Simulation summary

the Pb$_2$SeTe(11$\bar{2}$0) surface in R3m (4.3 Å film) was studied in HSEsol, where its calculated lowest direct bandgap equals 1.682 eV. When bulk PbSe0.5Te0.5 (alloy, Fm-3m) is measured, the band gap is 0.3 eV (300 K, optical gap).
Within HSE06+D3(BJ), a 2D sheet of ZrSnSSe$_3$ in Pmn2$_1$ (1 layer) is found to have a calculated lowest direct bandgap of 1.257 eV.